- L12 Pt3Zn (space group Pm-3m, cubic): MACE-MPA-0 (machine-learned potential) volume per atom 15.1 Å³/atom [experimental value: volume 14.75 Å³/atom (diffraction)]
- MgAu4Sn (space group F-43m): MACE-MPA-0 (machine-learned potential) volume per atom 20.7 Å³/atom
- IrCo2NiSi4 (space group Pm): r²SCAN volume per atom 12.3 Å³/atom
- NV2 (space group P42/mnm, tetragonal): SCAN volume per atom 10.5 Å³/atom